First-principles data

Crystal	Space group	Case	Functional	Volume [Å³ per atom]	experimental value
SrCu2O3 (strontium copper oxide)	No. 65	-	PBEsol	13.0	-
InGaN2	R-3m	-	optB88-vdW	11.6	-
HgInGaTe4 (mercury indium gallium telluride)	No. 39	-	PBEsol	32.5	-
Cs2LiYCl6 (cesium lithium yttrium chloride)	No. 139	-	PET-MAD-S 1.6 (machine-learned potential)	28.9	Cs2LiYCl6 (Fm-3m): volume = 28.82 Å³/atom (diffraction)
intermetallic RbGa3	No. 119	-1.2% biaxial strain in the (100) plane	PBE	25.9	-
HfSi2O6	C222	at 2 GPa	SevenNet-l3i5 (machine-learned potential)	16.9	-
GaAlP2 (gallium aluminum phosphide)	No. 31	-	PBEsol	20.3	-
Bi5AsSe3Te3	P3m1	+1% biaxial strain in the (0001) plane	GFN1-xTB (tight binding)	27.7	-